Simulation summary

Within DFT (r2SCAN), VO2 in Fd-3m is found to have a volume of 11 A^3/atom. Experiment gives VO2 (P21/c) a volume of 9.79 Å³/atom (diffraction).

TaRh2CuAl8 in Cmmm was studied in DFT (PBE), where its volume equals 18 A^3/atom.

Within DFT (PBEsol), ordered Sc0.6Al0.4N in Immm (under biaxial strain of +1% in the (001) plane) is found to have a volume of 10 A^3/atom.

AuSbS2 in P3m1 (at 0.5 GPa) was studied in PW91, where its volume equals 27 A^3/atom.